Simulation summary

Compound, Symmetry, Case, Theory, Result, observed
Cr₂S₃O₉, "P6₃/m, #176", -, PBE+U, cell length a 7.856 Å; c-axis length 7.344 Å, -
Sn₂CdMgO₆, "R3, #146", ε_biax = +0.75% in the (112̄0) plane, GGA-PBE, cell length a 5.478 Å; c-axis length 14.76 Å; crystallographic density D_x 6.147 g/cc; average distance from each atom to its closest neighbor 2.096 Å; shortest Mg nearest-neighbour distance 2.102 Å; maximum first-shell Mg–neighbour separation r_max 2.259 Å, -
Pb₆S₅Se, "P3̄m1, #164", ε_biax = +3% in the (0001) plane, GGA-PBE, cell length a 4.400 Å; c-axis length 20.31 Å; crystallographic density D_x 7.229 g/cc; average distance from each atom to its closest neighbor 3.046 Å; shortest Se nearest-neighbour distance 3.115 Å; maximum first-shell Se–neighbour separation r_max 3.115 Å, -
FeNaRb₂Si₂, "Ibam, #72", -, GGA-PBE, cell length a 6.399 Å; cell parameter along the b axis 23.28 Å; c-axis length 5.677 Å, -
La3ScO6, R-3, -, GGA-PBE, cell length a 10.04 Å; c-axis length 11.51 Å; crystallographic density D_x 5.532 g/cc; average distance from each atom to its closest neighbor 2.235 Å; shortest La nearest-neighbour distance 2.385 Å; maximum first-shell La–neighbour separation r_max 2.514 Å, -
Zr₂Hf₂CN₃, "Imm2, #44", -, GGA-PBEsol, cell length a 4.548 Å; cell parameter along the b axis 4.550 Å; c-axis length 9.125 Å; crystallographic density D_x 10.44 g/cc; average distance from each atom to its closest neighbor 2.251 Å; shortest C nearest-neighbour distance 2.223 Å, -
NbTiGe₂Si₂, "C2, #5", +0.5% [100] uniaxial strain, GGA-PBEsol, cell length a 4.903 Å; cell parameter along the b axis 8.410 Å; c-axis length 4.977 Å; crystallographic density D_x 6.351 g/cc; average distance from each atom to its closest neighbor 2.576 Å; shortest Ge nearest-neighbour distance 2.562 Å, -
Nb₂Cr₂Co₂O₉, "Cc, #9", -, PBE+U, cell length a 9.149 Å; cell parameter along the b axis 5.275 Å; c-axis length 14.50 Å; conventional-cell β 91.90 degrees, -
CaSbI, Fmmm, -, GGA-PBE, cell length a 7.481 Å; cell parameter along the b axis 9.434 Å; c-axis length 11.60 Å; crystallographic density D_x 4.685 g/cc; average distance from each atom to its closest neighbor 3.038 Å, -
Nb₂ZrHfO₈, "P4̄m2, #115", -, GGA-PBE, cell length a 3.586 Å; c-axis length 10.32 Å; crystallographic density D_x 7.301 g/cc; average distance from each atom to its closest neighbor 2.055 Å; shortest Nb nearest-neighbour distance 2.041 Å; maximum first-shell Nb–neighbour separation r_max 2.044 Å, -
Ni₆ZrGe₆, "P6/mmm, #191", -, GGA-PBE, cell length a 5.111 Å; c-axis length 7.828 Å, -
AgMo, "Cmmm, #65", +3% [100] uniaxial strain, GGA-PBEsol, cell length a 3.453 Å; cell parameter along the b axis 3.991 Å; c-axis length 4.579 Å; crystallographic density D_x 10.73 g/cc; average distance from each atom to its closest neighbor 2.639 Å; shortest Ag nearest-neighbour distance 2.639 Å, -
PdCoSi₂, "P2₁, #4", ε_biax = +2% in the (100) plane, GGA-PBEsol, cell length a 4.489 Å; cell parameter along the b axis 4.704 Å; c-axis length 4.696 Å; crystallographic density D_x 7.422 g/cc; average distance from each atom to its closest neighbor 2.384 Å; shortest Si nearest-neighbour distance 2.357 Å, -
TiCuLi₂NaSe₄, "P4̄2m, #111", ε_biax = -3% in the (001) plane, GGA-PBE, cell length a 6.102 Å; c-axis length 5.859 Å; crystallographic density D_x 3.533 g/cc; average distance from each atom to its closest neighbor 2.489 Å; shortest Li nearest-neighbour distance 2.578 Å; maximum first-shell Li–neighbour separation r_max 2.578 Å, -
In₄S₃Se₃, "P2/m, #10", ε_biax = +1.5% in the (001) plane, r²SCAN+D3(BJ), cell length a 6.808 Å; cell parameter along the b axis 3.935 Å; c-axis length 9.235 Å; crystallographic density D_x 5.319 g/cc; average distance from each atom to its closest neighbor 2.629 Å; shortest In nearest-neighbour distance 2.539 Å, -
WReS4, P-6m2, at 1 GPa, rVV10, cell length a 3.228 Å; c-axis length 12.11 Å; crystallographic density D_x 7.572 g/cc; average distance from each atom to its closest neighbor 2.430 Å, -
Pd₂IrTiSi₄, "Pm, #6", -, GGA-PBEsol, cell length a 5.191 Å; cell parameter along the b axis 3.872 Å; c-axis length 6.149 Å; crystallographic density D_x 8.319 g/cc; average distance from each atom to its closest neighbor 2.461 Å; conventional-cell β 114.1 degrees, -
V₂Ti₄ZrN₇, "R3m, #160", -, GGA-PBE, cell length a 3.014 Å; c-axis length 51.72 Å; crystallographic density D_x 5.911 g/cc; average distance from each atom to its closest neighbor 2.114 Å; shortest Ti nearest-neighbour distance 2.109 Å; maximum first-shell Ti–neighbour separation r_max 2.140 Å, -
GeSi2O6, C222, -, GGA-PBE, cell length a 5.197 Å; cell parameter along the b axis 9.141 Å; c-axis length 5.725 Å; crystallographic density D_x 2.745 g/cc; average distance from each atom to its closest neighbor 1.647 Å, -
V₄HfPb₅O₁₅, "Pmm2, #25", -, PBE+U, cell length a 3.891 Å; cell parameter along the b axis 19.28 Å; c-axis length 4.865 Å, -
LiGaGe, P63mc, -2% biaxial strain in the (0001) plane, GGA-PBEsol, cell length a 4.112 Å; c-axis length 6.827 Å; crystallographic density D_x 4.960 g/cc; average distance from each atom to its closest neighbor 2.566 Å; shortest Ga nearest-neighbour distance 2.503 Å; maximum first-shell Ga–neighbour separation r_max 2.733 Å, "unstrained LiGaGe (P63mc): a = 4.175, c = 6.783 Å (diffraction); unstrained LiGaGe (hexagonal, P63mc): density = 4.84 g/cm³ (from lattice constants)"
Nb₂RbO₅, "Cmmm, #65", ε_biax = -2.25% in the (001) plane, r²SCAN, cell length a 4.053 Å; cell parameter along the b axis 12.24 Å; c-axis length 3.951 Å; crystallographic density D_x 5.952 g/cc; average distance from each atom to its closest neighbor 2.088 Å; shortest Nb nearest-neighbour distance 1.956 Å, -
CuLaOS, "P4/nmm, #129", +1.5% [110] uniaxial strain, GGA-PBEsol, cell length a 3.958 Å; c-axis length 8.331 Å; crystallographic density D_x 6.377 g/cc; average distance from each atom to its closest neighbor 2.363 Å; shortest S nearest-neighbour distance 2.384 Å; maximum first-shell S–neighbour separation r_max 2.384 Å, "unstrained CuLaOS (ZrCuSiAs type, P4/nmm): a = 3.993, c = 8.553 Å; unstrained CuLaOS (P4/nmm): density = 6.14 g/cm³ (measured density)"
Al₃Nb₂Hf₃, "P6₃/mcm, #193", -, GGA-PBEsol, cell length a 8.021 Å; c-axis length 5.279 Å; crystallographic density D_x 9.058 g/cc; average distance from each atom to its closest neighbor 2.756 Å, -
Sr₂LiRbCl₆, "P4/mmm, #123", 3 GPa, GGA-PBE, cell length a 5.460 Å; c-axis length 10.92 Å; crystallographic density D_x 2.451 g/cc; average distance from each atom to its closest neighbor 2.946 Å; avg. NN distance at the Sr site (6 neighbors) 2.731 Å, -
TaNb₂TiO₈, "Pm, #6", -, r²SCAN, cell length a 4.828 Å; cell parameter along the b axis 2.956 Å; c-axis length 9.689 Å; crystallographic density D_x 6.516 g/cc; average distance from each atom to its closest neighbor 1.969 Å; conventional-cell β 90.80 degrees, -
Pt₂Co₃Mn₃, "P4̄m2, #115", +0.5% [001] uniaxial strain, GGA-PBE, cell length a 3.687 Å; c-axis length 7.666 Å; crystallographic density D_x 11.66 g/cc; average distance from each atom to its closest neighbor 2.605 Å; shortest Co nearest-neighbour distance 2.604 Å; maximum first-shell Co–neighbour separation r_max 2.712 Å, -
WTa₇C₆Si₂, "Cm, #8", -0.8% [001] uniaxial strain, GGA-PBE, cell length a 9.790 Å; cell parameter along the b axis 4.454 Å; c-axis length 10.27 Å; crystallographic density D_x 12.87 g/cc; average distance from each atom to its closest neighbor 2.147 Å; shortest Si nearest-neighbour distance 2.117 Å, -
CuMg₂O₃, "Immm, #71", -0.8% [010] uniaxial strain, GGA-PBE, cell length a 3.027 Å; cell parameter along the b axis 4.209 Å; c-axis length 9.054 Å; crystallographic density D_x 4.612 g/cc; average distance from each atom to its closest neighbor 2.105 Å; shortest Mg nearest-neighbour distance 2.105 Å, -
VSnS4, P3m1, -, PBE+D3(BJ), cell length a 3.473 Å; c-axis length 11.40 Å; crystallographic density D_x 4.153 g/cc; average distance from each atom to its closest neighbor 2.470 Å, -
BiSb, "P2/m, #10", -, GGA-PBEsol, cell length a 4.574 Å; cell parameter along the b axis 13.30 Å; c-axis length 6.417 Å; crystallographic density D_x 8.457 g/cc; average distance from each atom to its closest neighbor 2.972 Å; conventional-cell β 93.53 degrees, "BiSb (R-3m): density = 8.392 g/cm³ (284.15 K, specific gravity of Bi-Sb alloy)"
NbMg₁₄Ca, "P6̄m2, #187", ε_biax = -1.6% in the (0001) plane, GGA-PBEsol, cell length a 6.316 Å; c-axis length 10.24 Å; crystallographic density D_x 2.221 g/cc; average distance from each atom to its closest neighbor 3.047 Å; shortest Ca nearest-neighbour distance 3.158 Å; maximum first-shell Ca–neighbour separation r_max 3.244 Å, -